Computed values

We ran r²SCAN on rhombohedral Sc4IrNi2Zn (space group R-3m) (-1.5% axial strain in the [1-100] direction) and found that its atomic volume is 16.6 Å³/atom.
We ran HSE on tetragonal VPd5As (space group P4/mmm) (remark: doubtful: the cell isn't fully relaxed) and found that its atomic volume is 15.5 Å³/atom.
When hexagonal Ni3Sb (space group P63/mmc) is calculated with MS1, the atomic volume is 12.4 Å³/atom. Measurements on Ni3Sb (Pmmn) find a volume of 13.02 Å³/atom (diffraction).
We ran GGA-PBEsol on orthorhombic Co5Ga3 (space group Cmmm) and found that its atomic volume is 11.4 Å³/atom.
When tetragonal TaNi2Zn3 (space group P4/mmm) is calculated with GGA-PBEsol, the atomic volume is 12.8 Å³/atom.
When orthorhombic PbMg2O3 (space group Immm) is calculated with GGA-PBEsol, the atomic volume is 12.4 Å³/atom.
When α-nitrogen dioxide is calculated with PBEsol+D3(BJ), the atomic volume is 13.4 Å³/atom. In experiments on it, the volume is 12.94 Å³/atom (100 K, diffraction).
When AgGaS2 (space group P3m1) (-3% uniaxial strain along [11-20]) is calculated with GGA-PBEsol, the atomic volume is 18.2 Å³/atom. As measured, unstrained AgGaS2 (I-42d) has a volume of 21.30 Å³/atom (diffraction).